DFT results

| Crystal | Space group | System | Method | Remark | Result | expt. |
|---|---|---|---|---|---|---|
| rhombohedral NiO (nickelous oxide) | No. 166 | F_O center, substitution level 1/14 | WC | - | computed maximum bandgap in the neighbourhood of the Fermi energy 0.691 eV; computed HOMO-LUMO gap 0.000 eV | undoped NiO (R-3m): band gap 4.0 eV (powder, O K-edge x-ray emission and absorption) |
| trigonal B₂PSb(112̄0) surface | No. 156 | 6.9 Å thick layer | HSE03 | - | computed lowest direct band-gap energy E_dir 1.356 eV | - |
| CuAl2-type chromium diantimonide(101) surface | - | 8.6 Å thick layer | GGA-PBE | - | density of states within about 0.2 eV of the Fermi energy 0.780 states/eV per atom; spin polarisation near the Fermi level 22.43 %; highest spin moment of any atom 2.766 Bohr magnetons | - |
| orthorhombic ordered Zr₀.₅Ti₀.₅Si₂(010) surface | No. 38 | 5.4 Å thick layer | LDA | doubtful: it includes the strain energy of another functional's geometry | surface energy 2.3 J/m2 | - |
| 3C-carborundum | - | Ge_Si center, substitution level 1/16 | GGA-PBEsol | - | substitution energy E_sub 1.3 eV | - |
| hexagonal lanthanum sesquioxide | No. 164 | F_O center (6-fold site), biaxial ε_∥ = +1% on (0001), doping level 1/18 | SevenNet-l3i5 (machine-learned potential) | - | substitution energy E_sub -0.4 eV | - |
| orthorhombic YInN₂ | No. 44 | Cd_Y center (site 3 of 4), substitution level 1/8 | SevenNet-0 (machine-learned potential) | - | substitution energy E_sub 4.0 eV | - |
| VCrP2Se8 | C2 | sheet, 1 layer | HSE | doubtful: this k-mesh is coarse for a metal | electron affinity 4.7 eV | - |